| Crystal | Symmetry | Case | Functional | Result | measured |
|---|---|---|---|---|---|
| AlCuLu₂(110) surface | No. 123 | - | DFT (r2SCAN) | work function Φ 3.7 eV | - |
| In₁₀Cd₄CuAg₅Li₄S₂₄ | No. 81 | neutral missing Ag atom | r2SCAN+rVV10 | change in total cell magnetization due to one vacancy 0.94 μ_B | - |
| LiBaN | P42/mmc | (101) surface | DFT (r2SCAN) | γ_surf 0.5 J/m² | - |
| β-germanium monotelluride | - | - | hybrid DFT (HSE06) | theoretical E_g^dir 0.54 eV | - |
| Ga₃Ta₂Ge | No. 38 | - | DFT (r2SCAN) | ρ_calc 11.09 g cm⁻³; cohesive energy per atom 4.96 eV/atom; D(E_F) 0.218 per eV per atom | - |
| TaSbO5 | Cc | - | DFT (r2SCAN) | K_0 143 GPa | - |
| Th3N4 | R-3m | - | hybrid DFT (HSE06) | theoretical E_gap 2.4 eV | band gap = 1.7 eV |
| Cs3InO3 | P-1 | - | hybrid DFT (HSE06) | theoretical E_g^dir 3.64 eV; ρ_calc 5.17 g cm⁻³; E_compound − E_competing phases 5 meV/atom | - |